DFT results

According to PBE, hafnium cobalt nickel silicide (Hf2CoNi3Si4) (space group C222) (+1.5% biaxial strain parallel to (001), zero out-of-plane strain) has a mean distance to the nearest neighbour of 2.400 Å, a shortest distance from Ni to its first shell of neighbours of 2.282 Å and a longest distance from Ni to its first shell of neighbours of 2.293 Å. According to PBE, a 2D slab of Hf2S3Se (in-plane uniaxial ε = +3%, ⊥ shortest lattice translation, other dimensions kept constant) (remark: without LO-TO splitting) has a highest zone-center phonon frequency of 307 cm⁻¹. According to PBEsol, a sheet of MoSeTe has a lattice constant a of 3.376 Å, a lattice constant b of 5.825 Å, a mean distance to the nearest neighbour of 2.577 Å and a height between the outermost atoms of 3.750 Å. According to r2SCAN, Th3Ge2 (space group P4/mbm) (-2.25% biaxial strain in the (001) plane, other dimensions held) has a lowest optical phonon at the zone centre (negative if imaginary) of 63.45 cm⁻¹. At the AM05 level, GeSiO4 (space group P63mc) shows a mean electron effective mass of 0.61 electron masses. At the BLYP level, WMoSe6 (space group P4/mmm) (remark: doubtful) shows a density of states within about 0.2 eV of the Fermi level of 0.721 states/eV per atom. At the PBE level, a sheet of PtSe2 shows a mean in-plane Young's modulus of the sheet of 66.79 N/m. According to HSE06@PBE, Cd4S2SeTe (space group Cm) (-1.5% uniaxial strain along [010]) has a computed smallest direct gap of 1.125 eV. According to revPBE, Cu6InSn (space group P4/mmm) has a formation energy of 0.07 eV per atom. According to rigid-ion Morse (force field), iron oxide (Fe2O3) (space group R-3c) (+1% isotropic strain within the (10-10) plane) has an energy relative to the unstrained cell of 2.297 meV/atom and a mean in-plane stress, positive in tension of 3.839 GPa. At the PBE level, zincblende SnGe shows a density of states at the Fermi level of 0.053 states/eV per atom, a shear modulus (Hill average) of 28.82 GPa, a Young's modulus (Hill average) of 70.60 GPa, an elastic constant C11 of 70.76 GPa, an elastic constant C12 of 28.74 GPa and an elastic constant C44 of 35.63 GPa. According to PBE+D3(BJ), In4S3Te3 (space group Cm) (-1% isotropic strain within the (100) plane) has a computed band gap of 0.00 eV. According to PBE, Mn2PCl (space group P4mm) has a net magnetic moment of 0.00 μB per atom. In experiments on InN (P63mc), the volume is 15.39 Å³/atom (diffraction). At the PBE level, wurtzite InN (space group P63mc) shows a volume of 16.3 Å³ per atom. At the WC level, W2MoGeSi5 (space group Cm) shows a density of states within about 0.2 eV of the Fermi level of 0.097 states/eV per atom. At the PET-OMat-S (machine-learned potential) level, zirconium titanium nitride (Zr2TiN3) (space group P2/m) shows a formation energy of -1.76 eV per atom. At the PBE level, CuPt-ordered InGaAs2 (+1% isotropic strain within the (0001) plane) shows a volume of 27.1 Å³ per atom. According to PBE, YSiGeNbSe8 (space group I-4m2) has a computed band gap of 0.00 eV. In experiments on YCd3 (Fm-3m) at ambient pressure, a = 7.412 Å (diffraction). According to r2SCAN, YCd3 intermetallic (space group Fm-3m) (pressure: 4 GPa) has a lattice constant a of 7.006 Å, a density of 8.232 g/cm³, a mean distance to the nearest neighbour of 3.034 Å, a shortest distance from Y to its first shell of neighbours of 3.034 Å, a longest distance from Y to its first shell of neighbours of 3.034 Å and a change in volume of -5.162 %. At the PET-OMat-S (machine-learned potential) level, MgZnGaAl3O8 (space group R3m) (+1.6% isotropic strain within the (0001) plane) shows a volume of 10.3 Å³ per atom. According to HSE06@PBE, Cd4Zn4S7Se (space group P3m1) has a computed smallest direct gap of 2.095 eV. At the PBE+D3(BJ) level, WMo2ReS8 (space group P-6m2) shows a volume of 17.2 Å³ per atom. According to PBEsol, SrAsNO2 (space group P4/mmm) has a density of 6.059 g/cm³, a mean distance to the nearest neighbour of 2.069 Å, a lattice constant a of 3.919 Å, a lattice constant c of 3.722 Å and a mean distance from the As site to its 6 nearest neighbours of 1.927 Å. At the PET-MAD-S 1.6 (machine-learned potential) level, Ag3AuCu2Sn2 (space group Pm) (+3% biaxial strain in the (010) plane, other dimensions held) shows an energy relative to the unstrained cell of 16.04 meV/atom and a mean in-plane stress, positive in tension of 4.483 GPa. According to r2SCAN, chalcopyrite-type LiPN2 (-1.5% biaxial strain parallel to (001), zero out-of-plane strain) has a computed band gap of 4.28 eV. According to PBEsol, scandium indium aluminum nitride (ScInAlN3) (space group Cm) (-3.6% isotropic strain within the (001) plane) has a longest distance from N to its first shell of neighbours of 2.165 Å and a strain normal to the (001) plane of 3.745 %. According to PBEsol, scandium gallium nitride (Sc5GaN6) (space group C2/m) (remark: without LO-TO splitting) has a highest zone-center phonon frequency of 664 cm⁻¹. According to LDA, NaBrF (space group I4/mmm) (remark: doubtful: the cell is unstable against strain in DFT) has an elastic constant C11 of 77.48 GPa, an elastic constant C12 of 3.52 GPa, an elastic constant C13 of 14.87 GPa, an elastic constant C33 of 108.1 GPa and an elastic constant C44 of -12.44 GPa. According to revTPSS, titanium tungsten niobium silicide (TiW2NbSi4) (space group Pmm2) (+0.8% strain applied along the [100] axis) has a density of states within about 0.2 eV of the Fermi level of 0.466 states/eV per atom. According to PBEsol, GeSi3 (space group P2/m) (+1.6% biaxial strain in the (001) plane) has a volume of 21.2 Å³ per atom. At the r2SCAN level, indium aluminum oxide (InAlO3) (space group R32) shows a volume of 10.6 Å³ per atom. At the PBE level, Pb4SSeTe2 (space group Pmm2) (+0.8% isotropic strain within the (010) plane) shows a hole mass (harmonic mean over directions) of 0.130 m_e, an energy relative to the unstrained cell of 1.286 meV/atom and a mean in-plane stress, positive in tension of 0.785 GPa.